Simulation summary

## hexagonal K$_2$LiAlH$_6$ (No. 186)
r²SCAN results
density ρ: 1.61 g/cm3
decomposition energy ΔE$_d$ (compound minus competing phases): -19 meV per atom
cohesive energy E$_c$: 2.46 eV/atom
lab value: K2LiAlH6 (R-3m): density 1.571 g/cm³

## tetragonal NdMnNiGe$_2$ (No. 119)
r²SCAN results
ΔH$_f$: -0.66 eV/atom

## orthorhombic SrCa(CO$_3$)$_2$ (No. 26)
r²SCAN results
incompressibility: 77 GPa

## orthorhombic Ag$_2$SiS$_3$ (No. 36)
r²SCANh results
computed band gap: 2.39 eV

## Cs2Pt3S4 (Fmmm)
r²SCAN results
volume: 27.4 A^3/atom
lab value: volume 26.22 Å³/atom (diffraction)

## tetragonal K$_3$NaW$_2$Tc$_2$O$_{12}$ (No. 122)
r²SCAN+rVV10 results
volume: 11.9 A^3/atom

## hexagonal HfNiBe (No. 189)
r²SCAN results
density ρ: 10.42 g/cm3
decomposition energy ΔE$_d$ (compound minus competing phases): 31 meV per atom
cohesive energy E$_c$: 5.34 eV/atom
N(E$_F$): 0.54 per eV per atom

## hexagonal ScVO$_3$ (No. 186)
r²SCAN+U+rVV10 results
volume: 11.2 A^3/atom

## orthorhombic TiP$_2$ (No. 62), nonmagnetic calculation
r²SCAN results
incompressibility: 137 GPa

## monoclinic Li$_2$MnSnS$_4$ (No. 7)
PBE results
ΔH$_f$: -0.85 eV/atom

## hexagonal GdScB$_4$ (No. 191)
r²SCAN results
largest atom-resolved magnetic moment: 7.10 μ_B
μ$_{0M}$: 1.28 T
absolute value of the spin polarization at E$_F$: 12 %
energy gain of the FM state over the most stable alternative spin configuration: 5 meV per magnetic atom

## cubic LuYMgCd (No. 216)
r²SCAN results
ΔH$_f$: -0.21 eV/atom

## rhombohedral K$_3$CuTe$_2$ (No. 155)
r²SCAN results
magnetic moment per atom: 0.00 μ_B/atom

## NaAg2SI (Fmm2)
r²SCAN+rVV10 results
ΔH$_f$: -0.59 eV/atom

## orthorhombic YAlB$_4$ (No. 65), compare: mixture
LDA against the same mixture results
formation energy with respect to competing phases (LDA): -13 meV per atom

## monoclinic Ba$_3$Al$_2$P$_4$ (No. 15)
HSE06 results
computed band gap: 1.79 eV

## Mg2Cu2SbP (Pmc21)
HSE06 results
computed band gap: 0.00 eV

## Li2FeCl4 (Imma)
r²SCAN+U results
largest atom-resolved magnetic moment: 3.61 μ_B
μ$_{0M}$: 0.00 T
energy gain of the FM state over the most stable alternative spin configuration: -1 meV per magnetic atom

## MgMnVTe3 (P-6c2)
r²SCAN results
largest atom-resolved magnetic moment: 4.43 μ_B
μ$_{0M}$: 0.00 T
energy gain of the FM state over the most stable alternative spin configuration: -91 meV per magnetic atom

## Ta6IrSi2 (I4/mcm)
PBE results
volume: 16.8 A^3/atom

## CsCu2I3 (Cmcm)
r²SCAN+rVV10 results
density ρ: 5.23 g/cm3
decomposition energy ΔE$_d$ (compound minus competing phases): 6 meV per atom
cohesive energy E$_c$: 2.96 eV/atom
lab value: density 5.01 g/cm³ (single crystal)

## hexagonal CrH (No. 194), kelvin: 600
PBEsol+DMFT at 600 K, paramagnetic results
gap in the paramagnetic DMFT spectral function: 0.0 eV
mass enhancement m*/m from DFT+DMFT: 1.9
linear specific-heat coefficient γ (DMFT, per f.u.): 5.5 mJ/(mol K²)
long-time local moment from DMFT: 0.8 μ_B
DMFT instantaneous local magnetic moment: 2.32 μ_B

## AgAs2P2Br (P-1)
HSE06 results
computed E$_g$^dir: 1.33 eV

## cubic KMgBr$_3$ (No. 221)
HSE06 results
computed band gap: 3.93 eV